{"formula": "GaB2N2As", "sg": "Cm", "xc": "DFT-LDA", "remark": "without LO-TO splitting", "highest optical phonon frequency at Γ [cm-1]": 908}
{"formula": "Mo1 S2 Te2 W1", "sg": "Cm, #8", "xc": "PET-OMAD-S+D3(BJ) (machine-learned potential)", "remark": "without LO-TO splitting", "highest optical phonon frequency at Γ [cm-1]": 409}
{"formula": "ordered Cd0.2Hg0.8Te", "sg": "I-4m2, #119", "observed": "Cd0.2Hg0.8Te (alloy, F-43m): highest zone-centre phonon = 151.5 cm⁻¹ (film, 300 K, far-infrared reflectivity)", "xc": "PBEsol+D3", "remark": "without LO-TO splitting", "highest optical phonon frequency at Γ [cm-1]": 164}
{"formula": "CeNi2SiGe", "sg": "I4mm", "xc": "SevenNet-l3i5 (machine-learned potential)", "remark": "without LO-TO splitting", "highest optical phonon frequency at Γ [cm-1]": 327}